DFT results

At the r2SCAN level, Ca<sub>4</sub>IrSb (space group C2/c) shows a calculated band gap in the presence of spin-orbit coupling of 0.00 eV.
According to r2SCAN+rVV10, Rb<sub>2</sub>Ag<sub>2</sub>PuSe<sub>4</sub> (space group C2/m) has a VB1–VB2 splitting in the spin channel of the VBM of 0.00 eV.
At the r2SCAN+U level, NaCu5O2(SeO3)2Cl3 (space group Pnma) shows a cell volume per atom of 15.8 A^3/atom.
At the r2SCAN level, CaZnP (space group C2/m) shows a cell volume per atom of 21.1 A^3/atom.
According to r2SCAN+rVV10, TlCuNpTe<sub>3</sub> (space group Cmcm) has a VB1–VB2 splitting in the spin channel of the VBM of 0.00 eV.
At the r2SCAN level, La<sub>3</sub>Ru<sub>2</sub>Cu<sub>2</sub>Ge<sub>4</sub> (space group Immm) shows a calculated band-gap energy of 0.00 eV.
Experimentally, NaUO3 (Pnma) has an ordered moment of 0.2 μB (for U, low-temperature neutron powder diffraction). According to HSE06, NaUO3 (space group R3c) has a maximum absolute local magnetic moment on U (atomic-sphere integration) of 0.90 μ_B.
According to r2SCAN+U, NiMn3Cl8 (space group C222) has an electron effective mass m<sub>n</sub>* (density of states) of 5.6 m_0, an effective density of states in the conduction band at 300 K of 3.3e+20 per cm³, an energy of the next same-spin conduction band above the lowest conduction band of 0.05 eV, an effective hole mass of 4.0 m_0, a density of states effective mass of holes of 5.8 m_0 and an effective DOS N<sub>v</sub> (T = 300 K) of 3.5e+20 per cm³.